First-principles data

Cs₄CoTiO₆ in Amm2 by r2SCAN+U -> V/N 23.0 Å3/atom
Cu₂Mg₅Cd₃I₁₈ in P321 by r2SCAN+rVV10 -> V/N 32.9 Å3/atom
HgIn2Te4 in R3 by r²SCAN -> V/N 38.9 Å3/atom; vs experiment: HgIn2Te4 (I-4): volume = 33.81 Å³/atom (diffraction)
Mg₂Si₅O₁₂ in P2/c by r²SCAN -> V/N 11.3 Å3/atom